Calculated properties

Task: estimate the PBE result for monoclinic NbTa3As3P (C2).
Answer: volume 17.2 Å³/atom

Q: What does PBEsol give for orthorhombic Al5NbTi2 (Pmm2) (remark: doubtful: it includes the strain energy of another functional's geometry)?
A: The formation energy is -0.39 eV/atom.

Task: estimate the LDA result for YLiS2O8 (Amm2).
Answer: formation energy -2.43 eV/atom

Q: What does MACE-MPA-0 (machine-learned potential) give for a sheet of TaWS4 (-1.5% uniaxial strain in its plane, at right angles to a shortest lattice vector) (remark: without LO-TO splitting)?
A: The highest zone-center phonon is 385 cm-1.

Q: What does PBE give for cubic perovskite AlYO3 (Pm-3m) (5 GPa)?
A: The electron effective mass is 0.45 m_e.

Q: What does CHGNet 0.3.0 (machine-learned potential) give for orthorhombic-I HfO2 (Pbca) ((001) biaxial strain, ε = -0.8%)?
A: The volume is 11.6 Å³/atom.
Measurements on unstrained HfO2 (Pbca) find a volume of 11.04 Å³/atom (diffraction).

Q: What does PBE give for InBN2 (P3m1)?
A: The calculated band gap is 0.87 eV.

Task: estimate the PBEsol result for tetragonal HfBa2Te4 (I4/mmm) ((001) biaxial strain, ε = +2.4%).
Answer: energy relative to the unstrained cell 10.72 meV/atom and mean in-plane stress, positive in tension 1.864 GPa

Q: What does Stillinger-Weber (force field) give for HgZnTe2 (R3m) (+3% biaxial strain in the (0001) plane)?
A: The lowest optical phonon at the zone centre (negative if imaginary) is 43.55 cm⁻¹.

Task: estimate the HSE06@PBE result for tetragonal CaBaOSe (P4/mmm).
Answer: calculated smallest direct gap 3.253 eV

Task: estimate the LDA result for rhombohedral Al2PbB2O7 (R32).
Answer: hole mass (harmonic mean over directions) 3.629 m_e

Q: What does SevenNet-l3i5 (machine-learned potential) give for monoclinic GaMn3 (Pm) ((001) plane strained biaxially by +1.5%, remaining dimensions unchanged) (remark: doubtful)?
A: The energy relative to the unstrained cell is 4.589 meV/atom and the mean in-plane stress, positive in tension is 3.769 GPa.

Task: estimate the revTPSS result for an ultrathin sheet of GeSb2S4 (remark: doubtful).
Answer: electron affinity 4.89 eV

Task: estimate the GW (G₀W₀@PBE) result for rhombohedral AlGa2InO6 (R3).
Answer: calculated smallest direct gap 4.213 eV

Q: What does PBEsol give for cubic LiMg (Pm-3m) (in the MgAg lattice)?
A: The elastic constant C44 is 35.75 GPa.

Q: What does r2SCAN give for trigonal NiCoSe2 (P-3m1) ((0001) biaxial strain, ε = +2%)?
A: The density of states within about 0.2 eV of the Fermi level is 0.790 states/eV per atom and the mean Fermi velocity is 3.420 10⁵ m/s.